Calculated properties

[DFT-PBE] Mn3SnN (R-3m), +1.5% biaxial strain in the (0001) plane: magnetic moment per atom = 0.0 Bohr magnetons per atom [experiment: unstrained Mn3SnN (perovskite, Pm-3m): saturation moment per atom 0.396 μB (ferromagnetic, per Mn atom)]
[DFT (LDA)] NiAs-type chromium monoantimonide (P6_3/mmc, #194), under 10 GPa pressure: magnetic moment per atom = 1.0 Bohr magnetons per atom
[r2SCAN+rVV10] L12 Fe3Al (Pm-3m), spins alternating (111) planes: magnetic moment per atom = 0.0 Bohr magnetons per atom [experiment: Fe3Al (Fm-3m): saturation moment per atom 1.3 μB]
[DFT (r2SCAN)] CoPd2Ni (Pmm2, #25): magnetic moment per atom = 0.9 Bohr magnetons per atom
[WC] tetragonal monostrontium ruthenate (I4/mcm, #140), under uniaxial strain of +2.4% in the [100] direction: magnetic moment per atom = 0.3 Bohr magnetons per atom [experiment: unstrained SrRuO3 (GdFeO3-type orthorhombic perovskite, Pnma): saturation moment per atom 0.32 μB (approximate)]
[AM05] Fe9PtPd2 (P4/mmm, #123): magnetic moment per atom = 2.1 Bohr magnetons per atom
[DFT (LDA)] FeAlO3 (R32, #155), under 6 GPa pressure: magnetic moment per atom = 0.0 Bohr magnetons per atom [experiment: FeAlO3 (orthorhombic, Pna21) at ambient pressure: saturation moment per atom 0.08 μB (powder, approximate, spontaneous magnetization per Fe)]
[DFT-PBE] Eu2STe (P4/mmm), -2% uniaxial strain along [001]: magnetic moment per atom = 3.5 Bohr magnetons per atom
[DFT (r2SCAN)] cubic perovskite KNiF3 (Pm-3m) (remark: not the ground state): magnetic moment per atom = 0.4 Bohr magnetons per atom
[WC] MnFePd2 (P4/mmm, #123), keeping the MnFeNi2 lattice: magnetic moment per atom = 1.3 Bohr magnetons per atom
[DFT-PBE] La2Ni3Si2 (P2_1/c, #14): magnetic moment per atom = 0.0 Bohr magnetons per atom
[WC] L10 CoPt (P4/mmm, #123): magnetic moment per atom = 1.1 Bohr magnetons per atom [experiment: net moment 1.2 μB/atom]
[RPBE] VGe3 (Pm-3n, #223), under uniaxial strain of +2.4% in the [111] direction: magnetic moment per atom = 0.4 Bohr magnetons per atom
[DFT-PBEsol] Fe3Si (Pm-3m), on the lattice of Fe3Ge: magnetic moment per atom = 1.6 Bohr magnetons per atom [experiment: unstrained Fe3Si (D0_3, Fm-3m): saturation moment per atom 1.27 μB (6.5 K, bulk, prepared at 800 C)]
[DFT (LDA)] Co2PCl (R3m) (remark: doubtful: it relaxed to a cell whose proportions differ from the given one's by over 8%): magnetic moment per atom = 0.3 Bohr magnetons per atom
[DFT-PBE] WCoB (Pnma, #62): magnetic moment per atom = 0.0 Bohr magnetons per atom
[DFT-PBE] VAl3O6 (R3, #146), biaxially strained by +2% in the (0001) plane: magnetic moment per atom = 0.2 Bohr magnetons per atom
[DFT-PBE] Ba2RuTaO6 (Fm-3m, #225): magnetic moment per atom = 0.1 Bohr magnetons per atom
[PBE+U] GdCo3Ga9 (R32): magnetic moment per atom = 0.0 Bohr magnetons per atom
[DFT (LDA)] MnMg2In (Fm-3m, #225): magnetic moment per atom = 1.0 Bohr magnetons per atom
[rev-vdW-DF2] Fe2AsBr (P-6m2, #187), under 5 GPa pressure: magnetic moment per atom = 0.9 Bohr magnetons per atom
[DFT (r2SCAN)] Cs3Mn2O2F7 (C2/c): magnetic moment per atom = 0.4 Bohr magnetons per atom
[DFT (r2SCAN)] Fe7O8 (R-3m, #166), under uniaxial strain of -4.5% in the [0001] direction: magnetic moment per atom = 0.3 Bohr magnetons per atom
[DFT-PBEsol] Co3Fe (Pm-3m, #221): magnetic moment per atom = 1.9 Bohr magnetons per atom
[DFT-PBEsol] MnFe2Pd4Ni5 (Pmmm, #47): magnetic moment per atom = 1.2 Bohr magnetons per atom
[WC] CuCl2 (copper dichloride), ultrathin sheet, uniaxial strain ε_yy = -1.5%, y in-plane and ⊥ shortest lattice vector (remark: doubtful): magnetic moment per atom = 0.0 Bohr magnetons per atom
[rSCAN] 2H-barium manganese trioxide (P6_3/mmc, #194) (remark: not the ground state): magnetic moment per atom = 0.6 Bohr magnetons per atom
[DFT-PBE] L12 trinickel aluminide: magnetic moment per atom = 0.2 Bohr magnetons per atom [experiment: saturation moment per atom 0.0575 μB (L12)]
[rev-vdW-DF2] MnI2 (manganous iodide) (P-3m1, #164), under 8 GPa pressure (remark: not the ground state): magnetic moment per atom = 1.7 Bohr magnetons per atom
[DFT (r2SCAN)] TiVO4 (P-42_1m, #113), under uniaxial strain of -1% in the [001] direction: magnetic moment per atom = 0.2 Bohr magnetons per atom
[r2SCAN+rVV10] CsCoCl3 (cesium trichlorocobaltate(II)) (P6_3/mmc, #194), antiferromagnetic order between adjacent (0001) planes: magnetic moment per atom = 0.0 Bohr magnetons per atom
[WC] Sr2HfMnO6 (P4/mmm, #123) (remark: not the ground state): magnetic moment per atom = 0.3 Bohr magnetons per atom